{"compound": "orthorhombic V₂WHfO₈", "space_group": "Pmmm", "method": "DFT (PBEsol)", "density [g/cm³]": 7.544, "mean distance to the nearest neighbour [Å]": 1.956, "lattice constant a [Å]": 2.985, "lattice constant b [Å]": 6.541, "lattice constant c [Å]": 6.676, "mean distance from the V site to its 6 nearest neighbours [Å]": 1.994}
{"compound": "rock-salt HfN", "lab value": "bulk modulus = 260 GPa", "method": "DFT (PBEsol)", "bulk modulus [GPa]": 293}
{"compound": "tetragonal Ge₂Si", "space_group": "I4̄m2", "method": "rev-vdW-DF2", "mean electron effective mass [electron masses]": 0.12}
{"compound": "hexagonal Pt₅Ca", "space_group": "P6/mmm", "method": "DFT (PBEsol)", "density of states within about 0.2 eV of the Fermi level [states/eV per atom]": 0.583}
{"compound": "Be5Fe2Al4", "space_group": "C2/m", "system": "+2.4% biaxial strain in the (001) plane, other dimensions held", "method": "PET-OMat-S (machine-learned potential)", "energy relative to the unstrained cell [meV/atom]": 13.14, "mean in-plane stress, positive in tension [GPa]": 7.318}
{"compound": "AlB3N4", "space_group": "Imm2", "system": "at 2 GPa", "method": "PBE0", "computed band gap [eV]": 4.39}
{"compound": "tetragonal In₆ZrBa", "space_group": "P4/mmm", "method": "DFT (PBE)", "computed band gap [eV]": 0.00}
{"compound": "VNbO4", "space_group": "Cmmm", "method": "r2SCAN meta-GGA", "density of states within about 0.2 eV of the Fermi level [states/eV per atom]": 0.406, "spin polarisation near the Fermi level [%]": 82.61, "largest spin moment on one atom [μB]": 1.628}
{"compound": "D03 W₃Ta", "method": "SevenNet-0 (machine-learned potential)", "formation energy [eV per atom]": -0.21}
{"compound": "tetragonal perovskite AgCsF₃", "method": "DFT (PBE)", "formation energy [eV per atom]": -1.89}
{"compound": "cubic GaMnNi₂", "space_group": "Fm3̄m", "lab value": "bulk modulus = 146 GPa (L2_1)", "method": "DFT (PBEsol)", "bulk modulus [GPa]": 183}
{"compound": "Hf2ZrTiO8", "space_group": "Cmmm", "system": "+2.4% biaxial strain in the (010) plane", "method": "HSEsol", "computed smallest direct gap [eV]": 4.092}
{"compound": "orthorhombic GeSi₂", "space_group": "Imma", "system": "pressure: 4.5 GPa", "method": "GFN1-xTB (tight binding)", "lowest optical phonon at the zone centre (negative if imaginary) [cm⁻¹]": 78.55}
{"compound": "fcc Ag", "system": "-1.5% strain applied along the [110] axis", "method": "SCC-DFTB (tight binding)", "density of states within about 0.2 eV of the Fermi level [states/eV per atom]": 0.337, "mean Fermi velocity [10⁵ m/s]": 11.66, "energy relative to the unstrained cell [meV/atom]": -0.282, "uniaxial stress, positive in tension [GPa]": -0.386}
{"compound": "AlWMo2", "space_group": "P2/m", "system": "+1.6% biaxial strain in the (100) plane", "method": "WC", "density of states within about 0.2 eV of the Fermi level [states/eV per atom]": 0.681, "mean Fermi velocity [10⁵ m/s]": 4.152}
{"compound": "GaAlAsSb", "space_group": "R3m", "system": "+2.4% biaxial strain in the (0001) plane", "method": "DFT (PBEsol)", "strain normal to the (0001) plane [%]": -1.253}
{"compound": "tetragonal ZnSn₂CaO₄", "space_group": "I4mm", "method": "PBE+D3", "computed band gap [eV]": 1.57}
{"compound": "trigonal SnCdCu₂O₄", "space_group": "P3̄m1", "system": "+1.5% biaxial strain parallel to (0001)", "method": "r2SCAN meta-GGA", "volume [Å³ per atom]": 14.7}
{"compound": "rhombohedral Al₄C₃", "space_group": "R3̄m", "system": "-1.2% strain applied along the [11̄00] axis", "method": "MACE-MPA-0 (machine-learned potential)", "energy relative to the unstrained cell [meV/atom]": 1.146, "uniaxial stress, positive in tension [GPa]": -2.675}
{"compound": "cubic perovskite CoSrO₃", "method": "vdW-DF-C09", "formation energy [eV per atom]": -2.17}
{"compound": "W3HfSi5", "space_group": "Cm", "method": "MACE-MPA-0 (machine-learned potential)", "remark": "without LO-TO splitting", "highest zone-center phonon frequency [cm⁻¹]": 466}
{"compound": "orthorhombic AgMgP", "space_group": "Pnma", "system": "+3% biaxial strain parallel to (001)", "method": "CHGNet 0.3.0+D3(BJ) (machine-learned potential)", "remark": "without LO-TO splitting", "highest zone-center phonon frequency [cm⁻¹]": 275}
{"compound": "trigonal AlSc₂N₃", "space_group": "P3̄m1", "method": "SevenNet-l3i5 (machine-learned potential)", "remark": "without LO-TO splitting", "highest zone-center phonon frequency [cm⁻¹]": 784}
{"compound": "trigonal ordered W₀.₅Mo₀.₅N", "space_group": "P3m1", "system": "-1.5% biaxial strain parallel to (101̄0)", "method": "DFT (PBEsol)", "computed band gap [eV]": 0.00}